Calculated properties

* S1 Se1 Sn1, isolated sheet: HSEsol calculated electronic band gap 0.7 eV
* tetragonal CuIn intermetallic (P4/mmm, #123): rSCAN calculated electronic band gap 0.0 eV
* rhombohedral potassium indium sulfide (KInS2) (R-3m, #166): HSE06@PBE calculated electronic band gap 2.9 eV
* orthorhombic ordered Cd0.5Zn0.5Se0.5Te0.5 (Pmm2, #25), (100)-plane biaxial strain: -2.4%: DFT-PBE calculated electronic band gap 0.6 eV
* orthorhombic ordered Mg0.5Zn0.5Se0.5Te0.5 (Pmm2, #25), (001)-plane biaxial strain: +1.5%: GW (G₀W₀@PBEsol) calculated electronic band gap 2.3 eV
* rhombohedral strontium titanium hafnium oxide (SrTi2HfO6) (R32, #155): AM05 calculated electronic band gap 0.0 eV
* tetragonal ordered Ba0.5Sr0.5TiO3 (P4mm, #99), (001)-plane biaxial strain: +3%: optB88-vdW calculated electronic band gap 1.6 eV [observed: Ba0.5Sr0.5TiO3 (alloy, Pm-3m): optical gap = 3.2 eV (film, spin-coated at 8000 rpm on Si, annealed at 850 C, Tauc plot from reflectance)]
* tetragonal ordered GaP0.4As0.4Sb0.2 (I-4m2, #119), (001)-plane biaxial strain: +2.4%: optB88-vdW calculated electronic band gap 0.3 eV
* monoclinic niobium titanium molybdenum sulfide (Nb2TiMoS8) (Cm, #8): DFT-PBEsol calculated electronic band gap 0.0 eV
* cubic gallium antimonide (GaSb) (F-43m, #216), at the lattice parameters of InSb: rSCAN calculated electronic band gap 0.0 eV [observed: unstrained GaSb (zincblende, F-43m): band gap = 0.81 eV (4 K)]
* orthorhombic ordered W1.5Mo1.5BP (Amm2, #38), (001)-plane biaxial strain: +1%: DFT-PBE calculated electronic band gap 0.0 eV
* V3Co (Pm-3n): DFT-PBE calculated electronic band gap 0.0 eV
* cubic GeTe: GW (G₀W₀@PBE) (remark: doubtful: the step to a band edge, which was taken from another method's bands, may not hold here) calculated electronic band gap 0.4 eV [observed: GeTe (amorphous): optical gap = 0.5 eV (300 K, photon energy where absorption coefficient is 100 cm-1, optical absorption)]
* orthorhombic yttrium scandium aluminum nitride (YScAlN3) (Imm2, #44), at the lattice parameters of YScGaN3: DFT (LDA) calculated electronic band gap 0.5 eV
* rhombohedral Al1 As1 B1 Sb1 (R3m, #160): DFT (LDA) calculated electronic band gap 0.6 eV
* TiNbN2 (P-6m2), +2% uniaxial strain along [0001]: DFT-PBEsol calculated electronic band gap 0.0 eV
* monoclinic ordered BiSbSe0.5Te2.5 (Cm, #8): RPBE+D3 (remark: doubtful: the gap is so narrow that the bands may be crossed or inverted) calculated electronic band gap 0.1 eV
* rutile HfO2 (P42/mnm): DFT (LDA) calculated electronic band gap 3.8 eV [observed: HfO2 (monoclinic, P21/c): band gap = 5.8 eV]
* orthorhombic ordered Si0.75Ge0.25O2 (Pmmm, #47): PBE0@PBE calculated electronic band gap 6.9 eV
* 2H beta-GaSe: GW (G₀W₀@PBEsol) calculated electronic band gap 1.7 eV [observed: band gap = 2.0 eV]
* trigonal Hf1 S1 Se1 (P3m1, #156): RPBE calculated electronic band gap 0.6 eV
* rhombohedral bismuth telluride (Bi2Te3) (R-3m, #166), (0001)-plane biaxial strain: +2%: DFT (LDA) (remark: doubtful: the gap is so narrow that the bands may be crossed or inverted) calculated electronic band gap 0.1 eV [observed: unstrained Bi2Te3 (R-3m): band gap = 0.15 eV (300 K)]
* cubic copper selenide (Cu2Se) (Pn-3m, #224): DFT-HSE06 calculated electronic band gap 2.9 eV [observed: Cu2Se (phase not stated): band gap = 1.4 eV (300 K, indirect)]
* monoclinic ordered Sc0.25In0.5Ga0.25N (Cm, #8): DFT-HSE06 calculated electronic band gap 2.1 eV